Within PBE, L11 PtPd (space group R-3m) (-1% biaxial strain in the (0001) plane) is found to have a N(E) within ~0.2 eV of E_F of 1.917 states/eV per atom, an avg. Fermi velocity v_F of 3.341 10⁵ m/s, a total energy per atom referenced to zero strain of 3.285 meV per atom and a mean in-plane normal stress in the tension-positive convention of -3.647 GPa.

WP (space group P-6m2) was studied in PET-MAD-S 1.6 (machine-learned potential), where its heat of formation equals -0.4 eV/atom.

Within PBEsol, WCrO4 (space group P-421m) (+1.5% biaxial strain parallel to (110)) is found to have a net magnetization of 0.0 μB/atom.

Within PBEsol, CdTaO3 (space group Pm-3m) (constrained to the HgTaO3 lattice) is found to have a N(E) within ~0.2 eV of E_F of 0.378 states/eV per atom.

Within LDA, barium aluminum tantalate (Ba2AlTaO6) (space group Fm-3m) (initial space group R-3) is found to have a calculated band gap of 3.6 eV.

Within PBE+D3(BJ), AlBNSb (space group Pmm2) is found to have a volume per atom of 14 A^3/atom.

CuAl2-type AgIn2 (+1.6% biaxial strain parallel to (001)) was studied in PBE, where its volume per atom equals 24 A^3/atom. In the lab, unstrained AgIn2 (I4/mcm) shows a volume of 22.17 Å³/atom (diffraction).

rhombohedral BTO was studied in GW (G₀W₀@LDA), where its calculated band gap equals 4.3 eV. When BaTiO3 (tetragonal, P4mm) is measured, the band gap is 3.26 eV (298 K).